Calculated properties

Compound  Space group  System  Theory  Remark  Result  experiment
InScN₂  P3m1  in the InGaN₂ lattice  DFT (LDA)  -  calculated smallest direct gap 0.854 eV  -
Ni5Zn2Al3  P4/mmm  +1% biaxial strain in the (100) plane  DFT-PBE  -  D(E) averaged from about 0.2 eV below to about 0.2 eV above EF 0.500 states/eV per atom; E_strained − E_unstrained 0.597 meV/atom; ⟨σ∥⟩ (tension positive) 1.049 GPa  -
MgZn₃SnO₆  R3m  -  DFT-PBEsol  doubtful: the gap is so narrow that the bands may be inverted  electron effective mass 0.13 m_0  -
zinc blende GaAs  -  +1.5% biaxial strain parallel to (001)  DFT (r2SCAN)  -  calculated energy band gap 0.72 eV  unstrained GaAs (F-43m): band gap 1.42 eV (300 K, bulk)
YReFe₂Si₂  Cmmm  -  PET-OMat-S (machine-learned potential)  -  ΔEf -0.47 eV per atom  -
Zn₅Sn  R32  -  revPBE  -  V/N 18.5 Å³ per atom  -
CoRhAl₂  P4/mmm  -  DFT-PBEsol  -  ρ_calc 7.293 g/cc; mean distance to the closest neighbouring atom 2.518 Å; lattice parameter a 4.103 Å; lattice constant c 2.918 Å; ⟨d⟩ from the Co site to its 8 NNs 2.518 Å  -
Cs₂Se₃  Cmc2₁  in the Cs₂Te₃ lattice  DFT (LDA)  -  electron effective mass 0.55 m_0  -
PtGe₄  Ccce  -  PET-MAD-S 1.6 (machine-learned potential)  -  Voigt–Reuss–Hill shear modulus 43.53 GPa; Young's modulus E in the Hill approximation 112.8 GPa; νH 0.296; aggregate compressional wave velocity VP 4.075 km s⁻¹; transverse sound velocity vt of the polycrystalline aggregate 2.194 km s⁻¹; elastic-constant Debye temperature TD 279.1 K  -
In₃Ga₂As₅  R3m  +1.6% biaxial strain parallel to (112̄0)  PET-OMat-S (machine-learned potential)  -  E_strained − E_unstrained 4.531 meV/atom; ⟨σ∥⟩ (tension positive) 1.643 GPa  -
WCoIr  Imma  -  DFT-PBEsol  -  total magnetic moment per atom 0.33 μB/atom  -
TaNb₃C₄  C2/m  -  DFT (r2SCAN)  -  V/N 11.2 Å³ per atom  -
Cr₃CN₂  P3̄m1  -  MACE-MPA-0 (machine-learned potential)  without LO-TO splitting  top zone-centre optical mode 551 1/cm  -
Sr2FeCoO6  P4/mmm  -  DFT-PBE  -  total magnetic moment per atom 0.59 μB/atom  SrFe0.5Co0.5O3 (alloy, Pm-3m): saturation moment per atom 0.604 μB
LaLuIn2O6  I-42m  -  DFT (r2SCAN)  -  electron effective mass 0.34 m_0  -
In₅AlP₄As₂  P3m1  -2% biaxial strain parallel to (0001)  GFN1-xTB (tight binding)  -  E_strained − E_unstrained 7.697 meV/atom; ⟨σ∥⟩ (tension positive) -2.431 GPa  -